We ran RPBE+D3 on hexagonal soda ash (P6$_{3}$/mmc, #194) (+4.5% biaxial strain in the (0001) plane, other dimensions held) and found that its calculated band gap is 3.2 eV.
We ran LDA (VWN) on hexagonal ZrCuPb (P6$_{3}$/mmc, #194) and found that its calculated band gap is 0.0 eV.
When orthorhombic ordered MoS$_{1.5}$Se$_{0.5}$ (Pmm2, #25) (+1.2% biaxial strain in the (010) plane) is calculated with HSE06@PBE, the calculated band gap is 1.1 eV. Experiment gives MoS1.5Se0.5 (alloy, P63/mmc) an optical gap of 1.79 eV (1 layer, photoluminescence).
When an ultrathin sheet of ordered MoS$_{0.5}$Se$_{1.5}$ is calculated with HSE03, the calculated band gap is 1.8 eV.
We ran PBEsol on orthorhombic Hf$_{2}$ZrTiO$_{8}$ (C222, #21) (+1.5% biaxial strain in the (001) plane, other dimensions held) and found that its calculated band gap is 2.9 eV.
We ran PBE on cubic Pd$_{6}$MnO$_{8}$ (Fm$\bar{3}$m, #225) and found that its calculated band gap is 0.0 eV.
We ran PBE on YSc6AlN8 (Pmm2) (remark: doubtful: the gap is so narrow that the bands may be crossed or inverted) and found that its calculated band gap is 0.1 eV.
When orthorhombic NbW$_{2}$Mo (Pmmm, #47) (-1.5% biaxial strain in the (001) plane) is calculated with LAK, the calculated band gap is 0.0 eV.